According to PET-OMat-S (machine-learned potential), tetragonal InBi [P4/nmm] (uniaxial strain ∥ [001]: +2.4%, transverse dimensions constant) (remark: without LO-TO splitting) has a highest Γ-point phonon frequency of 126 1/cm.
According to DFT-PBEsol, gamma TiAl (biaxially strained by -2.4% in the (100) plane) (remark: without LO-TO splitting) has a highest Γ-point phonon frequency of 331 1/cm.
According to DFT-PBE, tetragonal MgCdTe2 [P-4m2] (remark: without LO-TO splitting) has a highest Γ-point phonon frequency of 247 1/cm.
At the DFT-PBEsol level, cubic TiPd2Ir [Fm-3m] (remark: without LO-TO splitting) shows a highest Γ-point phonon frequency of 135 1/cm.
According to GFN1-xTB (tight binding), GaN (remark: without LO-TO splitting) has a highest Γ-point phonon frequency of 461 1/cm. Experimentally, it has a highest zone-centre phonon of 692 cm⁻¹ (300 K, inelastic x-ray scattering).
At the MACE-MPA-0 (machine-learned potential) level, rhombohedral WHfCN [R3m] (remark: without LO-TO splitting) shows a highest Γ-point phonon frequency of 554 1/cm.
At the LAK level, B2 RuSi (remark: without LO-TO splitting) shows a highest Γ-point phonon frequency of 240 1/cm.
According to MACE-MPA-0 (machine-learned potential), monoclinic Mg2FeB6 [C2/m] (remark: without LO-TO splitting) has a highest Γ-point phonon frequency of 866 1/cm.